Within DFT-LDA, the orthorhombic GeNi (010) surface (3.5 Å film) is found to have a density of states within about 0.2 eV of the Fermi level of 0.771 states/eV per atom. hexagonal CoRh in P-6m2, hexagonal was studied in GGA-PBE, where its density of states within about 0.2 eV of the Fermi level equals 1.123 states/eV per atom, its mean Fermi velocity equals 3.548 10⁵ m/s, its spin polarisation near the Fermi level equals -21.23 %, its shear modulus (Hill average) equals 110.7 GPa, its Young's modulus (Hill average) equals 283.6 GPa and its elastic constant C11 equals 382.6 GPa. Na2PdAs2 in Cmcm was studied in PET-OMat-S (machine-learned potential), where its volume equals 23 Å³/atom. the rhombohedral CuNiSeTe (11-20) surface in R3m, rhombohedral (7.3 Å film) was studied in BLYP, where its density of states within about 0.2 eV of the Fermi level equals 0.530 states/eV per atom. A (001) surface slab of MnO4Sr2 (about 12 Å thick) was studied in DFT-LDA (remark: not the ground state), where its net moment equals 0.4 μB/atom. the monoclinic Cl3GeRb (100) surface in P21/m, monoclinic (5.5 Å film) was studied in SCAN (remark: doubtful: it includes the strain energy of another functional's geometry), where its surface energy equals 0.1 J/m2. Within PET-OMat-S+D3(BJ) (machine-learned potential), 3R-WS2 in R3m is found to have a volume of 18 Å³/atom. Experiment gives it a volume of 17.74 Å³/atom (diffraction). Phosphorus replacing germanium (P_Ge) in zincblende Si0.5Ge0.5 (1 in 16) was studied in r²SCAN, where its lattice constant a equals 5.537 Å, its mean distance from the doped site to its 4 nearest neighbours equals 2.349 Å and its change in volume per atom equals -1.125 %.